HfMoO₆Sr₂ (Fm3̄m) | rMS-RPBEl | volume 13 Å³ per atom
Rh4BiP3S4 (R3), P1 order with 50% unlike pairs | hybrid DFT (HSE06) | volume 16 Å³ per atom
ordered In₀.₂Ga₀.₈As₀.₆Sb₀.₄ (Imm2) | MACE-MPA-0 (machine-learned potential) | volume 27 Å³ per atom
CoCrPt₆ (P4mm) | DFT (r2SCAN) | volume 15 Å³ per atom
AuCaGeZn₂ (I4mm) | TM | volume 19 Å³ per atom
Ca₃SeTe₂ (P3̄m1) | AM05 | volume 29 Å³ per atom
C6H18N8O6S2 (P-1), -1.2% biaxial strain in the (001) plane | r2SCAN+D3(BJ) (remark: doubtful: the cell isn't fully relaxed) | volume 9 Å³ per atom [expt.: unstrained C6H18N8O6S2 (P-1): volume = 9.19 Å³/atom (100 K, diffraction)]
AsSbSiZn (I2₁2₁2₁) | DFT (r2SCAN) | volume 24 Å³ per atom
N₄NbRu₂V (P3m1) | DFT (r2SCAN) | volume 10 Å³ per atom
Ba₃Bi₄Cu₂Mg₂ (P3̄m1) | DFT-PBEsol | volume 31 Å³ per atom
TaTi₄W₅ (P4/mmm) | PET-MAD-S 1.6 (machine-learned potential) | volume 16 Å³ per atom
AlPTe2Se2 (P1) | AM05 | volume 30 Å³ per atom
Fe₂Si (P4/mmm), ferromagnetic (110) sheets with alternating magnetization | DFT (r2SCAN) | volume 10 Å³ per atom
Rh₃Tl₄ (R3̄m) | DFT (r2SCAN) | volume 20 Å³ per atom
Heusler Co₂MnSi (Fm3̄m), (111)-plane biaxial strain: -1% | DFT (r2SCAN) | volume 11 Å³ per atom [expt.: unstrained Co2MnSi (Fm-3m): volume = 11.09 Å³/atom (diffraction)]
CoRu (P3̄m1) | hybrid DFT (HSE06) (remark: doubtful) | volume 13 Å³ per atom
Li2TeCl6 (P-31m), P-31m order with 33% unlike pairs | r2SCAN+D3(BJ) | volume 21 Å³ per atom
SnGeC4 (P-3m1) | DFT-PBEsol | volume 11 Å³ per atom
SSeSi (P4/mbm) | hybrid DFT (HSE06) | volume 19 Å³ per atom
Ni₃Si₄ (C2/m), (010)-plane biaxial strain: +2.4% | DFT-PBEsol | volume 13 Å³ per atom
Bi₂GeMg (P4/mmm) | DFT-PBEsol | volume 25 Å³ per atom
Al₂As₅Ga₅Sb₂ (R3m), under uniaxial strain of +3% in the [0001] direction | DFT (r2SCAN) | volume 25 Å³ per atom
Co₂PdPt (P4/mmm), ferromagnetic configuration | DFT (LDA) | volume 12 Å³ per atom
Mo2Re2SSe7 (Cm), +1.6% uniaxial strain along [001] | rev-vdW-DF2 | volume 20 Å³ per atom